Computed values

| compound | symmetry | system | theory | remark | result | measured |
|---|---|---|---|---|---|---|
| Sc2In2AlN5 | R3m | - | PET-OMAD-S+D3(BJ) (machine-learned potential) | - | enthalpy of formation -1.10 eV per atom | - |
| NaLiAu2 | P4/mmm | at 2 GPa | DFT (PBE) | - | cell volume per atom 17.1 Å^3/atom | - |
| monoclinic Ti6C5 | #12 | - | rSCAN | doubtful: it includes the strain energy of another functional's geometry | enthalpy of formation -1.05 eV per atom | - |
| Zn2AsBr | R3m | +2.25% shear strain between [0001] and [1-100] | DFT-LDA | without LO-TO splitting | ω_max(Γ) 269 cm-1 | - |
| rhombohedral B6N5Sb | #155 | - | rVV10 | - | enthalpy of formation -0.33 eV per atom | - |
| GaAgSeTe | - | 2D form, at the lattice parameters of InGaSeTe | rSCAN | doubtful | work function φ 5.34 eV | - |
| cubic zirconia | #225 | - | MACE-MPA-0 (machine-learned potential) | - | lowest zone-center optical phonon frequency (negative if imaginary) 180.3 cm-1 | - |
| monoclinic Ga2In4P3As3 | #8 | +2% uniaxial deformation along [001] | DFT (r2SCAN) | - | computed Eg 0.55 eV | - |
| tetragonal Ti2WHfO8 | #115 | biaxially strained by +1% in the (110) plane | DFT (PBE) | - | cell volume per atom 12.7 Å^3/atom | - |
| Cd2Hg3ZnTe6 | P3m1 | P3m1 order with 30% unlike pairs | DFT (r2SCAN) | - | density 6.687 g/cc; nearest-neighbor distance averaged over all atoms 2.794 Å; unit-cell parameter a 4.595 Å; unit-cell parameter c 45.03 Å | - |
| orthorhombic Mo4Ta | #69 | - | DFT (PBE) | - | cell volume per atom 16.2 Å^3/atom | - |
| trigonal AlB2P2As | #156 | biaxially strained by +3% in the (10-10) plane | DFT (PBEsol) | - | cell volume per atom 15.1 Å^3/atom | - |
| monoclinic NbTa2SbO10 | #6 | -1% uniaxial deformation along [100] | DFT (PBE) | - | cell volume per atom 14.0 Å^3/atom | - |
| CdZnTe2 | R3m | - | PET-OMAD-S+D3(BJ) (machine-learned potential) | - | cell volume per atom 29.9 Å^3/atom | - |
| trigonal Sn2Ge5Si5 | #156 | - | DFT (PBE) | - | enthalpy of formation 0.10 eV per atom | - |
| tetragonal AlCuPt2 | #123 | +3.6% [001] uniaxial strain, lateral dimensions fixed | MACE-MPA-0 (machine-learned potential) | - | lowest zone-center optical phonon frequency (negative if imaginary) 86.43 cm-1 | - |
| trigonal TiHfTe4 | #164 | -1.5% [11-20] uniaxial strain, lateral dimensions fixed | DFT-LDA | - | density of electronic states g(E) within roughly 0.2 eV on either side of the Fermi level 0.416 states/eV per atom | - |
| monoclinic V2Cs4S5 | #8 | - | PET-OMat-S (machine-learned potential) | without LO-TO splitting | ω_max(Γ) 464 cm-1 | - |
| luzonite-type Ga3InN4 | - | - | vdW-DF2 | - | computed Eg 0.41 eV | Ga3InN4 (alloy, P63mc): band gap 2.55 eV (film, 105 nm, 295 K, optical transmission) |
| tetragonal perovskite strontium zirconate | - | +0.8% uniaxial deformation along [001] | MACE-MPA-0 (machine-learned potential) | - | strain energy 0.795 meV atom⁻¹; uniaxial stress (+ tensile, − compressive) 2.184 GPa | - |
| monoclinic NbTa2CN2 | #6 | - | LAK | - | density of electronic states g(E) within roughly 0.2 eV on either side of the Fermi level 0.209 states/eV per atom | - |
| tetragonal Pd2BaAs2 | #139 | C2/m before relaxation | DFT (PBEsol) | - | enthalpy of formation -0.81 eV per atom | - |
| purple plague (AuAl2) | - | at the lattice parameters of AuGa2 | DFT (PBE) | - | density of electronic states g(E) within roughly 0.2 eV on either side of the Fermi level 0.308 states/eV per atom; average Fermi velocity 10.95 10⁵ m/s; modulus of rigidity (Hill average) 36.36 GPa; Young's modulus (Voigt–Reuss–Hill average) 93.31 GPa; elastic constant C11 105.1 GPa; elastic constant C12 55.07 GPa | - |
| lithium bromide | - | 2D form, biaxially strained in plane by +1.6% | PET-OMat-S (machine-learned potential) | - | lowest zone-center optical phonon frequency (negative if imaginary) 62.85 cm-1 | - |
| cubic AuRuMoNb | #216 | at p = 2 GPa | DFT (PBE) | - | unit-cell parameter a 6.400 Å; density 12.34 g/cc; nearest-neighbor distance averaged over all atoms 2.771 Å; average of the 8 shortest interatomic distances from the Nb site 2.771 Å | - |
| orthorhombic Hg2CdTe3 | #44 | biaxially strained by -1.2% in the (001) plane | DFT-LDA | - | cell volume per atom 33.6 Å^3/atom | - |
| rhombohedral bismuth manganite | #146 | - | DFT (PBEsol) | not the ground state | enthalpy of formation -1.45 eV per atom | - |
| monoclinic Al2InN3 | #8 | - | PBE0@PBE | - | computed Eg 3.46 eV | - |
| ScAlTe2H2 | Pmm2 | at 16 GPa | DFT (r2SCAN) | - | density of electronic states g(E) within roughly 0.2 eV on either side of the Fermi level 0.171 states/eV per atom | - |
| rhombohedral GaIn2BiO6 | #146 | - | DFT (PBEsol) | - | computed Eg 1.64 eV | - |
| spinel magnesium orthogermanate | - | biaxially strained by +1% in the (110) plane | DFT (PBEsol) | without LO-TO splitting | ω_max(Γ) 731 cm-1 | unstrained Mg2GeO4 (Fd-3m): highest zone-centre phonon 777 cm⁻¹ (powder, Raman) |
| PtHg2 | Fm-3m | - | PET-OMat-S (machine-learned potential) | - | cell volume per atom 23.2 Å^3/atom | PtHg2 (P4/mmm): volume 21.33 Å³/atom (diffraction) |